Computed values

[r2SCAN+rVV10] zinc blende CdSe: volume = 28.6 Å³/atom [experimental value: CdSe (P63mc): volume 28.05 Å³/atom (diffraction)]
[GFN1-xTB (tight binding)] monoclinic GeSi3C6 (Cm), ε_biax = -1% in the (001) plane (remark: doubtful: it relaxed to a cell whose proportions differ from the given one's by over 8%): volume = 10.4 Å³/atom